{"formula": "LaAl3O6", "sg": "#15", "xc": "hybrid DFT (HSE06)", "theoretical band-gap energy [eV]": 5.72}
{"formula": "Ag3CuS2", "sg": "#88", "measured": "Ag3CuS2 (tetragonal, I41/amd): band gap 1.05 eV (298 K, direct, approximate value)", "xc": "hybrid DFT (HSE06)", "theoretical band-gap energy [eV]": 1.94}
{"formula": "witherite (BaCO3)", "sg": "#62", "xc": "hybrid DFT (HSE06)", "theoretical band-gap energy [eV]": 6.28}
{"formula": "PbZn11Mo12O48", "sg": "#5", "xc": "r2SCANh", "theoretical band-gap energy [eV]": 2.32}
{"formula": "La3BiO2", "sg": "#139", "xc": "hybrid DFT (HSE06)", "theoretical band-gap energy [eV]": 0.00}
{"formula": "Ca6ZrSe8", "sg": "#225", "xc": "G0W0 with spin-orbit coupling", "theoretical band-gap energy [eV]": 3.10}
{"formula": "In2Ge2O7", "sg": "#14", "measured": "In2Ge2O7 (C2/m): band gap 4.43 eV", "xc": "hybrid DFT (HSE06)", "theoretical band-gap energy [eV]": 3.75}
{"formula": "Ag2S", "sg": "Cmcm", "measured": "Ag2S (P21/c): band gap 1.0 eV (300 K)", "xc": "an optimally tuned hybrid with spin-orbit coupling", "theoretical band-gap energy [eV]": 1.68}
{"formula": "CaSnN2", "sg": "Pna21", "measured": "CaSnN2 (R-3m): band gap 2.3 eV (UV-vis diffuse reflectance)", "xc": "hybrid DFT (HSE06)", "theoretical band-gap energy [eV]": 2.53}
{"formula": "DyPdGe", "sg": "#44", "xc": "DFT (r2SCAN)", "remark": "4f levels left out", "theoretical band-gap energy [eV]": 0.00}
{"formula": "Zn4BeS5", "sg": "#82", "xc": "hybrid DFT (HSE06)", "theoretical band-gap energy [eV]": 3.88}
{"formula": "BiGaSe3", "sg": "#6", "xc": "HSE06+D3", "theoretical band-gap energy [eV]": 1.86}
{"formula": "TlFeF6", "sg": "#148", "xc": "hybrid DFT (HSE06)", "theoretical band-gap energy [eV]": 4.27}
{"formula": "BiInO3", "sg": "#33", "case": "start: r²SCAN", "xc": "GW (G0W0@r2SCAN)", "theoretical band-gap energy [eV]": 4.51}
{"formula": "Zn2Si2SbAs3", "sg": "#5", "xc": "G0W0 with spin-orbit coupling", "theoretical band-gap energy [eV]": 1.43}
{"formula": "Gd3NSe3", "sg": "#62", "xc": "hybrid DFT (HSE06)", "theoretical band-gap energy [eV]": 1.86}
{"formula": "SrZnAsF", "sg": "#129", "xc": "DD-RSH-CAM with spin-orbit coupling", "theoretical band-gap energy [eV]": 1.85}
{"formula": "TiTa2N", "sg": "P4/nmm", "xc": "hybrid DFT (HSE06)", "theoretical band-gap energy [eV]": 0.00}
{"formula": "Ba3WN4", "sg": "#61", "xc": "hybrid DFT (HSE06)", "theoretical band-gap energy [eV]": 2.93}
{"formula": "Ti4As3", "sg": "#220", "xc": "DFT (r2SCAN)", "theoretical band-gap energy [eV]": 0.00}
{"formula": "ordered LiBr0.5Cl0.5", "sg": "#166", "xc": "hybrid DFT (HSE06)", "theoretical band-gap energy [eV]": 6.32}
{"formula": "InIBr", "sg": "#5", "xc": "an optimally tuned hybrid with spin-orbit coupling", "theoretical band-gap energy [eV]": 3.56}
{"formula": "GeSi3O8", "sg": "P3221", "xc": "hybrid DFT (HSE06)", "theoretical band-gap energy [eV]": 6.97}
{"formula": "Nb16V15IO80", "sg": "Cm", "xc": "hybrid DFT (HSE06)", "theoretical band-gap energy [eV]": 3.00}